Computed values

At the AM05 level, Ga7P2As2Sb3 [I-4m2] (remark: doubtful: it includes the strain energy of another functional's geometry) shows an E_form of -0.2 eV atom⁻¹.

At the HISS level, ordered Sn₀.₀₆₂₅Ge₀.₇₅Si₀.₁₈₇₅ [P3m1, trigonal] shows a calculated E_gap of 0.6 eV.

According to r2SCAN+rVV10, RuCo₄Al₅ [P4/mmm, tetragonal] has an E_form of -0.6 eV atom⁻¹.

Measurements on unstrained MgO (Fm-3m) find a band gap of 7.83 eV. At the hybrid DFT (HSE06) level, h-MgO [P63/mmc] (+0.75% biaxial strain in the (11-20) plane) shows a calculated direct gap Eg,dir of 4.995 eV, an energy difference ΔE with respect to the unstrained lattice of 0.834 meV/atom and a direction-averaged in-plane stress σip (positive for tension) of 1.526 GPa.

As measured, unstrained ZrB2 (P6/mmm) has a density of 6.1 g/cm³ (theoretical density). As measured, unstrained ZrB2 (hexagonal, P6/mmm) has a = 3.169, c = 3.53 Å. According to DFT (r2SCAN), AlB2-type ZrB2 [P6/mmm] (-0.8% uniaxial strain along [1-100]) has a cell parameter a of 3.148 Å, a cell length c of 3.560 Å, a calculated density of 6.108 g/cm^3, a ⟨dNN⟩ of 2.055 Å, a shortest center-to-vertex distance in the Zr coordination polyhedron of 2.542 Å and a longest center-to-vertex distance in the Zr coordination polyhedron of 2.549 Å.

At the GW (G0W0@r2SCAN) level, vacancy-ordered double perovskite Cs₂PbCl₆ (on the lattice of Cs2GeCl6) shows a calculated E_gap of 3.6 eV.

According to DFT (LDA), Sn2GeSiO8 [Cmmm] has a calculated direct gap Eg,dir of 1.765 eV.

At the hybrid DFT (HSE06) level, LaCN₂Cl [P2₁/m, monoclinic] shows a calculated E_gap of 4.7 eV.

At the DFT (LDA) level, Ta₃VW₄ [P4/mmm, tetragonal] shows a calculated E_gap of 0.0 eV.

According to mTASK, CdSbO₂I [P2₁/m, monoclinic] has a CBM effective mass of 0.47 m0.

According to DFT (r2SCAN), Cu2CdGeS2Te2 [C2] has a CBM effective mass of 0.08 m0.

Experiment gives TiSi2 (Fddd) a volume of 14.14 Å³/atom (diffraction). According to hybrid DFT (HSE06), C49-TiSi₂ has a V/N of 14 Å³ per atom.

At the DFT (r2SCAN) level, TaW₃Mo₄ [Pmmm, orthorhombic] (+1.5% biaxial strain in the (100) plane) shows a minimum optical phonon frequency ω_min at the Γ point (imaginary modes negative) of 97.46 cm⁻¹.

According to DFT (r2SCAN), Ca₂In₄SO₇ [R3m, rhombohedral] has a V/N of 15 Å³ per atom.

According to DFT-PBEsol, WZrSi₂ [Imm2, orthorhombic] has a V/N of 16 Å³ per atom.

At the DFT-PBEsol level, ordered In₀.₅Ga₀.₅Se [C2/c, monoclinic] shows a minimum optical phonon frequency ω_min at the Γ point (imaginary modes negative) of -35.00 cm⁻¹.

According to DFT-PBEsol, NaZr₂BiTe₂ [R3̄m, rhombohedral] (at 1.5 GPa) has a mean density of states in a window of roughly ±0.2 eV centred on EF of 0.411 states/eV per atom.

According to MS-B86bl, RuCoNiAl₃ [P4mm, tetragonal] has a mean density of states in a window of roughly ±0.2 eV centred on EF of 0.346 states/eV per atom.

According to hybrid DFT (HSE06), Ti₃TaNb₂Mo₃Al₃ [Cmm2, orthorhombic] has a mean density of states in a window of roughly ±0.4 eV centred on EF of 0.375 states/eV per atom, a Voigt–Reuss–Hill shear modulus of 87.92 GPa, a Hill-averaged Young's modulus of 224.4 GPa, a highest Γ-point phonon frequency of the simulation cell of 332.6 cm⁻¹, an isotropic Poisson ratio (VRH) of 0.276 and a polycrystalline longitudinal elastic wave velocity vl of 6.171 km s⁻¹.

According to DFT (r2SCAN), Zn₇STe₆ [R3̄m, rhombohedral] (remark: doubtful) has a mean density of states in a window of roughly ±0.4 eV centred on EF of 0.330 states/eV per atom.

According to r2SCAN+D3(BJ), HfZrTiS₆ [P3m1, trigonal] has a hole effective mass (harmonic mean over directions) of 0.776 m0, a Voigt–Reuss–Hill shear modulus of 27.74 GPa, a Hill-averaged Young's modulus of 67.41 GPa, an elastic stiffness coefficient c11 of 148.8 GPa and an elastic stiffness coefficient c12 of 28.96 GPa.

At the DFT (r2SCAN) level, HfSi₇ [Fm3̄m, cubic] shows a calculated density of 5.275 g/cm^3, a ⟨dNN⟩ of 2.753 Å, a cell parameter a of 7.788 Å and an average nearest-neighbor distance at the 12-coordinate Si site of 2.753 Å.

According to PET-OMat-S+D3(BJ) (machine-learned potential), ordered AlI₀.₅Br₀.₅ [C2/m, monoclinic] has a minimum optical phonon frequency ω_min at the Γ point (imaginary modes negative) of 21.33 cm⁻¹.

According to OFR2, V3Ru2Ir [C2/m] has a V/N of 13 Å³ per atom.